With DFT (PBEsol), we obtain for Pt3PdSi4 (space group Pm) (biaxially strained by +1% in the (010) plane) a computed Eg of 0.00 eV.

With r2SCAN meta-GGA, we obtain for Sr3HfTi2O9 (space group P4/mmm) (biaxially strained by +0.8% in the (110) plane) a computed minimum direct band gap of 2.520 eV.

Calculations on Nb2TiWO8 (space group Cm) (at 6 GPa) with DFT (PBEsol) yield a cell volume per atom of 12.1 Å3/atom.

Calculations on CsAuBr3 (space group C2/m) with DFT (PBE) yield a ρ of 5.084 g/cm³, a nearest-neighbor distance averaged over all atoms of 2.800 Å, an a of 14.21 Å, a b-axis lattice constant of 7.941 Å, a unit cell dimension c of 7.937 Å and an angle β between the conventional lattice vectors a and c of 123.8 °.

With MACE-MPA-0 (machine-learned potential), we obtain for Ni-diopside (CaNiSi2O6) (uniaxial [001] strain of +1%) a cell volume per atom of 11.4 Å3/atom. In experiments on unstrained CaNiSi2O6 (C2/c), the volume is 10.88 Å³/atom (diffraction).

With DFT-LDA, we obtain for rock salt InN (space group Fm-3m) (remark: doubtful: so small a gap may close between the k-points) a computed Eg of 0.03 eV. Experiment gives InN (wurtzite, P63mc) a band gap of 0.69 eV (298 K).

With DFT (PBEsol), we obtain for TiWNi2 (space group P4/mmm) (keeping the TiWRu2 lattice) a nearest-neighbor distance averaged over all atoms of 2.630 Å and a mean Ni-site bond distance (CN = 13) of 2.782 Å.

Calculations on SrZrO2 (space group R3m) with vdW-DF-C09 yield an E_form of -2.67 eV/atom.

With HSE06 hybrid DFT, we obtain for Hf2ZrTiO8 (space group C222) a computed Eg of 4.62 eV.

With GFN1-xTB (tight binding), we obtain for ZrSi5N8 (space group I-4) (remark: without LO-TO splitting) a top zone-centre optical mode of 839 cm^-1.

Calculations on ordered Mg0.5Zn0.5O (space group Cmmm) with HSE06 hybrid DFT yield a computed Eg of 3.76 eV. In experiments on Mg0.5Zn0.5O (alloy), the band gap is 4.5 eV (film).

Calculations on MgGeN2 (space group P3m1) (+1% equibiaxial strain in (0001), other strain components zero) with DFT (PBEsol) yield a lowest zone-center optical phonon frequency (negative if imaginary) of 157.7 cm^-1.

With DFT-LDA, we obtain for cubic SrSi2 (biaxially strained by -3% in the (111) plane) a computed Eg of 0.00 eV. Experimentally, unstrained SrSi2 (P4332) has a band gap of 0.04 eV (polycrystal, electrical transport).

With r2SCAN+D4, we obtain for ordered Mg0.5Zn0.5Cu3 (space group P4/mmm) (biaxially strained by -1.6% in the (110) plane) a computed Eg of 0.00 eV.

With PBEsol+U, we obtain for TiSiO4 (space group P2) (uniaxial [010] strain of -3.6%) (remark: doubtful) an orientationally averaged effective hole mass (harmonic average) of 2.198 mₑ.

With DFT (PBEsol), we obtain for α-quartz SiO2 a bulk modulus K of 30 GPa. In the lab, it shows a bulk modulus of 37.7 GPa (α-quartz).